First-principles data

compound & symmetry & system & theory & remark & result & expt. \\
\hline
ZrWSe$_4$ & P-6m2 & - & PBE+D3(BJ) & doubtful & electronic density of states near the Fermi level (within about 0.2 eV) 0.208 states/eV per atom & - \\
CoPdSi$_4$ & P4/mmm & +2.25% biaxial strain in the (001) plane & DFT (PBEsol) & - & electronic density of states near the Fermi level (within about 0.2 eV) 0.206 states/eV per atom; strain-induced change in total energy 5.401 meV atom⁻¹; half-trace of the in-plane stress tensor (compression negative) 2.793 GPa & - \\
NiPtSi$_2$ & Pmc2$_1$ & -2% biaxial strain in the (010) plane & DFT (LDA) & - & electronic density of states near the Fermi level (within about 0.2 eV) 0.261 states/eV per atom; strain-induced change in total energy 10.64 meV atom⁻¹; half-trace of the in-plane stress tensor (compression negative) -6.434 GPa & - \\
MoZrC$_2$ & R-3m & - & DFT (PBE) & - & electronic density of states near the Fermi level (within about 0.2 eV) 0.329 states/eV per atom; average v$_F$ 4.874 10⁵ m/s & - \\
RuTiSr$_2$O$_6$ & P4/mmm & - & DFT (LDA) & - & electronic density of states near the Fermi level (within about 0.2 eV) 0.362 states/eV per atom & - \\
Al$_2$TaTi & I4/mmm & - & DFT (PBE) & - & electronic density of states near the Fermi level (within about 0.2 eV) 0.616 states/eV per atom; average v$_F$ 4.310 10⁵ m/s; direction-averaged Drude plasma frequency 4.874 eV; ω$_p$ (basal plane) 4.824 eV; Drude ħω_p (c-axis component) 4.971 eV; ⟨ρλ⟩ (orientational average) 10.70 10⁻¹⁶ Ω m² & - \\
platinum(IV) selenide & P-3m1 & on the lattice of PtS2 & DFT (r2SCAN) & - & electronic density of states near the Fermi level (within about 0.2 eV) 0.239 states/eV per atom; average v$_F$ 5.393 10⁵ m/s & - \\
L12 FeNi$_3$ & Pm-3m & +1.6% biaxial strain in the (110) plane & DFT (PBEsol) & - & electronic density of states near the Fermi level (within about 0.2 eV) 0.756 states/eV per atom; spin polarization ratio near the Fermi energy -60.11 %; highest spin moment of any atom 2.857 μ_B; strain-induced change in total energy 6.966 meV atom⁻¹; half-trace of the in-plane stress tensor (compression negative) 6.666 GPa & unstrained FeNi3 (Pm-3m): ordered moment 2.97 μB (for Fe, neutron diffraction) \\